Simulation summary

Calculations on BaGaAlO4 (C2) with hybrid DFT (HSE06) yield an electronic part of the relative permittivity (ε_el) of 2.92, an optical index n of 1.71, a birefringence of 0.033, a normal-incidence reflectance below the band gap of 0.068 and an electronic polarisability of 10.0 Å³ per formula unit. With r²SCAN+U and HSE06, we obtain for FeTa3(PO4)6 (R3) an electronic part of the relative permittivity (ε_el) of 2.97, a vibrational part of the static dielectric constant of 6.64, an optical index n of 1.72, a birefringence of 0.027, a normal-incidence reflectance below the band gap of 0.071 and an electronic polarisability of 45.4 Å³ per formula unit. Calculations on Zr₃O₃N₂ (No. 8) with hybrid DFT (HSE06) yield an electronic part of the relative permittivity (ε_el) of 5.02, an optical index n of 2.24, a birefringence of 0.217, a normal-incidence reflectance below the band gap of 0.147 and an electronic polarisability of 15.6 Å³ per formula unit. With hybrid DFT (HSE06), we obtain for BaCoTeO₆ (No. 5) an electronic part of the relative permittivity (ε_el) of 4.13, an optical index n of 2.03, a birefringence of 0.351, a normal-incidence reflectance below the band gap of 0.116 and an electronic polarisability of 15.8 Å³ per formula unit. With hybrid DFT (HSE06), we obtain for Na₄Ga₃Ge₃O₁₂Cl sodalite an electronic part of the relative permittivity (ε_el) of 2.41, an optical index n of 1.55, a birefringence of 0.000, a normal-incidence reflectance below the band gap of 0.047 and an electronic polarisability of 28.9 Å³ per formula unit. Experimentally, NiF2 (P42/mnm) has a refractive index of 1.56. Calculations on rutile NiF₂ with hybrid DFT (HSE06) yield an electronic part of the relative permittivity (ε_el) of 2.45, an optical index n of 1.57, a birefringence of 0.034, a normal-incidence reflectance below the band gap of 0.049 and an electronic polarisability of 2.61 Å³ per formula unit. Calculations on SrO3 (Aea2) with DFT (r2SCAN) yield an electronic part of the relative permittivity (ε_el) of 2.86, a vibrational part of the static dielectric constant of 6.08, an optical index n of 1.69, a birefringence of 0.075, a normal-incidence reflectance below the band gap of 0.066 and an electronic polarisability of 5.20 Å³ per formula unit. Calculations on Mg₂TeSe (No. 122) with r²SCAN and r²SCAN+rVV10 yield an electronic part of the relative permittivity (ε_el) of 4.67, a vibrational part of the static dielectric constant of 2.37, an optical index n of 2.16, a birefringence of 0.003, a normal-incidence reflectance below the band gap of 0.135 and an electronic polarisability of 15.5 Å³ per formula unit. Calculations on TlBS₂ (No. 166) with hybrid DFT (HSE06) yield an electronic part of the relative permittivity (ε_el) of 6.35, an optical index n of 2.52, a birefringence of 0.140, a normal-incidence reflectance below the band gap of 0.186 and an electronic polarisability of 13.1 Å³ per formula unit. Experimentally, CaTiO3 (Pnma) has an electronic permittivity of 6 (square of refractive index). Experimentally, CaTiO3 (perovskite, Pnma) has a refractive index of 2.34 (at 589 nm) and a size of the birefringence of 0.017 (at 589 nm). Calculations on tetragonal CaTiO₃ with DFT (r2SCAN) (remark: has imaginary modes) yield an electronic part of the relative permittivity (ε_el) of 5.65, an optical index n of 2.38, a birefringence of 0.010, a normal-incidence reflectance below the band gap of 0.166, an electronic polarisability of 8.11 Å³ per formula unit and a wavenumber of the highest-lying longitudinal polar phonon of 814 cm⁻¹. With hybrid DFT (HSE06), we obtain for Ag2MgTiSe4 (I-4) an electronic part of the relative permittivity (ε_el) of 6.64, an optical index n of 2.58, a birefringence of 0.078, a normal-incidence reflectance below the band gap of 0.194 and an electronic polarisability of 32.0 Å³ per formula unit. Calculations on Cs₂Mg(SCN)₄·2H₂O (No. 15) with hybrid DFT (HSE06) yield an electronic part of the relative permittivity (ε_el) of 2.83, an optical index n of 1.68, a birefringence of 0.168, a normal-incidence reflectance below the band gap of 0.065 and an electronic polarisability of 32.5 Å³ per formula unit. In the lab, Bi2S3 (orthorhombic, Pnma) shows an electronic permittivity of 10.9. Calculations on Bi₂S₃ (No. 12) with hybrid DFT (HSE06) yield an electronic part of the relative permittivity (ε_el) of 10.0, an optical index n of 3.16, a birefringence of 0.739, a normal-incidence reflectance below the band gap of 0.270 and an electronic polarisability of 24.2 Å³ per formula unit. Calculations on LaTiO₂N (No. 24) with DFT (r2SCAN) (remark: has imaginary modes) yield an electronic part of the relative permittivity (ε_el) of 7.71, an optical index n of 2.78, a birefringence of 0.449, a normal-incidence reflectance below the band gap of 0.221, an electronic polarisability of 10.1 Å³ per formula unit and a wavenumber of the highest-lying longitudinal polar phonon of 888 cm⁻¹. Calculations on LiClO4 (Pnma) with DFT (r2SCAN) (remark: has imaginary modes) yield an electronic part of the relative permittivity (ε_el) of 2.31, an optical index n of 1.52, a birefringence of 0.004, a normal-incidence reflectance below the band gap of 0.043, an electronic polarisability of 5.13 Å³ per formula unit and a wavenumber of the highest-lying longitudinal polar phonon of 1220 cm⁻¹. Calculations on Sr₂LaNbO₆ (No. 14) with DFT (r2SCAN) yield an electronic part of the relative permittivity (ε_el) of 4.30, a vibrational part of the static dielectric constant of 36.0, an optical index n of 2.07, a birefringence of 0.023, a normal-incidence reflectance below the band gap of 0.122 and an electronic polarisability of 18.8 Å³ per formula unit. Calculations on AgAlGeS₄ (No. 82) with hybrid DFT (HSE06) yield an electronic part of the relative permittivity (ε_el) of 5.01, an optical index n of 2.24, a birefringence of 0.000, a normal-incidence reflectance below the band gap of 0.146 and an electronic polarisability of 21.7 Å³ per formula unit. Experimentally, CaMnSi2O6 (C2/c) has a refractive index of 1.719 (johannsenite, at 589 nm, middle principal value). Calculations on clinopyroxene CaMnSi₂O₆ with PBEsol+U yield an electronic part of the relative permittivity (ε_el) of 3.26, a vibrational part of the static dielectric constant of 6.30, an optical index n of 1.81, a birefringence of 0.047, a normal-incidence reflectance below the band gap of 0.083 and an electronic polarisability of 11.9 Å³ per formula unit. Calculations on Cs2ZrO3 (Cmcm) with hybrid DFT (HSE06) yield an electronic part of the relative permittivity (ε_el) of 3.19, an optical index n of 1.79, a birefringence of 0.057, a normal-incidence reflectance below the band gap of 0.080 and an electronic polarisability of 13.2 Å³ per formula unit. As measured, TiNb2O7 (alloy, C2/m) has a refractive index of 2.37 (at 589 nm, spectroscopic ellipsometry). Calculations on TiNb2O7 (Cm) with hybrid DFT (HSE06) yield an electronic part of the relative permittivity (ε_el) of 4.71, an optical index n of 2.17, a birefringence of 0.084, a normal-incidence reflectance below the band gap of 0.136 and an electronic polarisability of 17.7 Å³ per formula unit. Calculations on PN2H (P2/c) with hybrid DFT (HSE06) yield an electronic part of the relative permittivity (ε_el) of 3.55, an optical index n of 1.88, a birefringence of 0.059, a normal-incidence reflectance below the band gap of 0.094 and an electronic polarisability of 4.09 Å³ per formula unit. Calculations on O3-NaCoO2 (R-3m) with hybrid DFT (HSE06) yield an electronic part of the relative permittivity (ε_el) of 4.53, an optical index n of 2.13, a birefringence of 0.529, a normal-incidence reflectance below the band gap of 0.130 and an electronic polarisability of 4.80 Å³ per formula unit. With hybrid DFT (HSE06), we obtain for DyZnPO (No. 166) an electronic part of the relative permittivity (ε_el) of 7.20, an optical index n of 2.68, a birefringence of 0.129, a normal-incidence reflectance below the band gap of 0.209 and an electronic polarisability of 10.5 Å³ per formula unit. With r²SCAN and HSE06, we obtain for CaCu₃Ga₂Sb₂O₁₂ (No. 201) an electronic part of the relative permittivity (ε_el) of 4.24, a vibrational part of the static dielectric constant of 10.3, an optical index n of 2.06, a birefringence of 0.000, a normal-incidence reflectance below the band gap of 0.120 and an electronic polarisability of 25.7 Å³ per formula unit.